Computed values

compound  space group  system  experimental value  functional  remark  result
SiO<sub>2</sub>H<sub>2</sub>F<sub>2</sub>  Pbca, #61  -  -  the Bethe-Salpeter equation (on r2SCAN's bands, from G0W0's gap)  -  theoretical excitation energy of the lowest bright exciton (using the G0W0 quasiparticle gap) 10.31 eV
NiK<sub>2</sub>F<sub>5</sub>  P4/mmm, #123  -  -  r2SCAN+U  -  lowest q = 0 optical vibrational frequency among the two magnetically ordered states 93 1/cm; spin-phonon frequency shift Δω at Γ 49 1/cm
Pb2LuSbO6  C2/c  temperature: 300, grain: 20  -  Boltzmann equation in PET-MAD, on a structure that the potential relaxed and DFT didn't  -  orientationally averaged κ<sub>ph</sub> at T = 300 K from the BTE with MLIP force constants 1.27 W/m-K; MLIP-BTE lattice thermal conductivity κ<sub>L</sub> in the best-conducting direction at 300 K 1.32 W/m-K; κ<sub>L</sub> along the lowest-κ direction at 300 K (MLIP, BTE) 1.24 W/m-K; MLIP-based Boltzmann-transport lattice thermal conductivity anisotropy (highest/lowest direction) at 300 K 1.06; Tr(κ<sub>L</sub>)/3 of the isotope-pure crystal at 300 K from the phonon Boltzmann equation with an ML interatomic potential 1.27 W/m-K; phonon ⟨Γ/ω⟩ at 300 K (MLIP, BTE) 5.9 %
AlNi<sub>2</sub>Te<sub>2</sub>  R-3m, #166  -  -  r2SCAN+rVV10  -  magnetic moment 0.00 Bohr magnetons per atom
In<sub>2</sub>Ca<sub>3</sub>N<sub>3</sub>  I4/mmm, #139  -  -  r2SCAN+rVV10  -  volume per atom 17.4 Å³ per atom
TiSr<sub>2</sub>GeO<sub>6</sub>  Fm-3m, #225  temperature: 600, bands: hse06, doping: 21  -  Boltzmann transport with scattering in proportion to the density of states (r2SCAN's bands fitted to HSE06's, with spin-orbit coupling)  -  Seebeck coefficient at 600 K and an electron concentration of 10²¹ cm⁻³ with a scattering rate proportional to the density of states -178 μV K⁻¹; thermoelectric power for 10²¹ holes/cm³ at 600 K assuming a relaxation time inversely proportional to the density of states 177 μV K⁻¹
CaLi<sub>2</sub>Ge  Fm-3m, #225  -  -  r²SCAN  -  magnetic moment 0.00 Bohr magnetons per atom
BaNdO<sub>4</sub>B  Pm, #6  -  -  r²SCAN  -  maximum thickness-shear mode (TSM) coupling k² 16.2 %; largest thin-film transverse piezoelectric coefficient e31,f 2.19 C m⁻²; max. harvester FoM e<sub>31</sub>,f²/ε 18.7 GPa
Bi<sub>5</sub>Hg<sub>2</sub>Li<sub>5</sub>  I4mm, #107  -  -  r2SCAN+rVV10  -  formation energy from the elements -0.33 eV per atom
beta-SnS  Cmcm  -  SnS (Pnma): volume = 24.19 Å³/atom (diffraction)  vdW-DF-cx  -  volume per atom 23.3 Å³ per atom
thenardite-type cadmium orthosilicate  -  -  -  a learned potential, quasi-harmonic to first order, on a structure that the potential relaxed and DFT didn't  -  axial thermal expansivity (1/c)(dc/dT) at 300 K from an ML potential 2.6 ppm/°C
LaThN2Br  P3m1  -  -  r2SCAN+rVV10  -  formation energy from the elements -2.07 eV per atom
K<sub>2</sub>BeC<sub>2</sub>O<sub>6</sub>  C2, #5  -  -  r²SCAN  without LO-TO splitting  maximum zone-center phonon frequency (no LO-TO splitting) 1587 1/cm
TbB<sub>2</sub>C<sub>2</sub>  P4/mbm, #127  element: Tb  -  PBEsol, harmonic  -  lowest zone-centre optic phonon wavenumber calculated with PBEsol (negative when imaginary) 120 1/cm; ω<sub>max</sub>(Γ) (PBEsol, no NAC) 1340 1/cm; PBEsol-calculated frequency of the lowest-lying cell-doubling phonon (negative for an unstable mode) 98 1/cm; most negative phonon frequency (PBEsol, 0 if no imaginary modes) 0 1/cm; highest phonon frequency calculated with PBEsol 1345 1/cm; PBEsol mean phonon frequency ⟨ω⟩ 585 1/cm
AgMoLi<sub>2</sub>B<sub>4</sub>  P-6m2, #187  -  -  isotropic Eliashberg theory in PBEsol  -  superconducting transition temperature from isotropic Eliashberg theory 0.7 K
SnThTl<sub>2</sub>Te<sub>4</sub>  C2/m, #12  -  -  PBEsol, at 300 K with vibrations  -  PBEsol volume at 300 K including vibrational effects 35.31 Å³ per atom
ThC<sub>3</sub>  C2/m, #12  -  -  r²SCAN  -  volume per atom 16.5 Å³ per atom
TiInCsCl<sub>6</sub>  F-43m, #216  -  -  rev-vdW-DF2  -  formation energy from the elements -1.66 eV per atom
Sc<sub>15</sub>La<sub>17</sub>O<sub>48</sub>  P-1, #2  -  -  r²SCAN  -  electronic part of the relative permittivity (ε<sub>el</sub>) 4.62; min ω<sub>opt</sub>(Γ) 47 1/cm; highest phonon frequency at Γ with the non-analytical term correction 666 1/cm; average polar-mode frequency ⟨ω⟩ 132 1/cm
TiGeTe<sub>4</sub>  Cmc2<sub>1</sub>, #36  -  -  r2SCAN+D4  -  formation energy from the elements -0.43 eV per atom
PbHgLi<sub>2</sub>  Fm-3m, #225  -  -  PBEsol with the coupling to phonons  -  electronic specific heat coefficient γ 5.54 mJ/(mol K²)
GaRhNbLi  F-43m, #216  -  -  r2SCAN+rVV10  -  theoretical E<sub>g</sub> 0.62 eV
LiRbSe  P4/nmm, #129  -  -  r2SCAN, of the electrons alone  -  refractive index n 1.945; optical birefringence 0.047
Bi<sub>2</sub>Ge<sub>2</sub>TeSe<sub>4</sub>  P-3m1, #164  -  -  r2SCAN+rVV10  -  volume per atom 26.8 Å³ per atom